When MgRh2In (space group Fm-3m) is calculated with DFT (LDA) (remark: without LO-TO splitting), the highest optical phonon frequency at Γ is 291 cm^-1.
We ran DFT-PBEsol on Si2CGe (space group Fmm2) (remark: without LO-TO splitting) and found that its highest optical phonon frequency at Γ is 682 cm^-1.
When Li2SrTe2 (space group P-3m1) is calculated with WC, the hole effective mass m_h* harmonically averaged over directions is 0.404 m0.
We ran DFT (LDA) on WC-type molybdenum phosphide ((11-20) in-plane biaxial strain of +3%, no out-of-plane cell relaxation) (remark: without LO-TO splitting) and found that its highest optical phonon frequency at Γ is 386 cm^-1. Measurements on unstrained MoP (P-6m2) find a highest zone-centre phonon of 409 cm⁻¹ (single crystal, Raman at room temperature).
When InGaZnO4 (IGZO) (space group R3m) is calculated with DFT-PBEsol, the calculated energy band gap is 1.2 eV. As measured, InGaZnO4 (R-3m) has a band gap of 3.27 eV (powder, optical gap).
We ran r2SCAN+rVV10 on ordered In0.2Ga0.8P (space group I-4) and found that its mean atomic volume is 21 Å3/atom.
When InAuSb2 (space group Pmm2) is calculated with PET-OMAD-S (machine-learned potential), the bulk elastic modulus is 69 GPa.
When Sr2Hg2PAs (space group P-6m2) is calculated with DFT-r2SCAN, the mean atomic volume is 27 Å3/atom.
When TaMoCo6 (space group P4/mmm) is calculated with DFT-r2SCAN, the electronic density of states near the Fermi level (within about 0.2 eV) is 0.842 states/eV per atom.
We ran DFT-PBEsol on TiNi3Li2 (space group P4/mmm) (same cell size and shape as TiNi3Zn2) and found that its electronic density of states near the Fermi level (within about 0.2 eV) is 0.754 states/eV per atom, its unscreened plasma energy averaged over polarisation directions is 4.302 eV, its intraband plasma frequency ω_p (E ∥ ab) is 4.208 eV, its ħω_p,c is 4.485 eV, its directionally averaged resistivity–mean free path product is 10.24 10⁻¹⁶ Ω m² and its basal-plane ρλ is 10.05 10⁻¹⁶ Ω m².
We ran PET-OMat-S (machine-learned potential) on Mo5Ir (space group Cmmm) and found that its bulk elastic modulus is 250 GPa.
When ZnVF6 (space group R-3m) is calculated with DFT-PBEsol, the electronic density of states near the Fermi level (within about 0.2 eV) is 0.600 states/eV per atom, the spin polarization ratio near the Fermi energy is 98.01 % and the maximum atom-resolved spin moment is 0.750 μ_B.
We ran SevenNet-l3i5 (machine-learned potential) on ordered RuAl0.75In2.25 (space group P1) (remark: without LO-TO splitting) and found that its highest optical phonon frequency at Γ is 341 cm^-1.
We ran PET-OMat-S (machine-learned potential) on Co4PtNi (space group P6/mmm) and found that its ΔH_f is 0.0 eV/atom.
We ran HSE06@PBE on ordered Ga0.25Al0.75N (space group Pm) and found that its calculated E_g (direct) is 4.905 eV. Experimentally, Ga0.25Al0.75N (alloy, wurtzite, P63mc) has a band gap of 5.25 eV (film, 300 K, deep-UV photoluminescence).
When ordered MgAl1.5In1.5 (space group C222) is calculated with r2SCAN+rVV10+SOC, the electronic density of states near the Fermi level (within about 0.4 eV) is 0.368 states/eV per atom and the ΔH_mix relative to MgIn3 (I4/mmm) and MgAl3 (I4/mmm) is 74.38 meV/atom.